formula & symmetry & case & theory & remark & result & measured \\
\hline
Ba2CdS2F2 & P42/nmc & (112) surface & r2SCAN & may be polar & E$_{surf}$ 0.70 J/m2 & - \\
Mo3Sb & Pm-3n & - & PBEsol & - & shear modulus μ 102 GPa; Young's modulus 267 GPa & - \\
Ba$_2$MgTeO$_6$ & P$\bar{3}$m1, #164 & - & r2SCAN & - & bulk elastic modulus 117 GPa & - \\
Ba$_5$Ge$_3$O & P4/ncc, #130 & - & r2SCAN+rVV10 & - & calculated VBM–CBM gap 0.00 eV & - \\
Na$_3$SeF & Pm$\bar{3}$m, #221 & - & HSE06 & - & V/N 18.2 Å^3/atom & - \\
Cu$_2$Nb$_4$O$_{11}$ & C2/c, #15 & - & r2SCAN & - & ΔH$_f$ -2.43 eV/atom & - \\
TiVO$_4$ & Pca2$_1$, #29 & - & r2SCAN & - & ΔH$_f$ -2.93 eV/atom & - \\
brownmillerite dicalcium ferrite & - & - & r2SCAN+U & - & V/N 12.4 Å^3/atom & volume 12.40 Å³/atom (diffraction) \\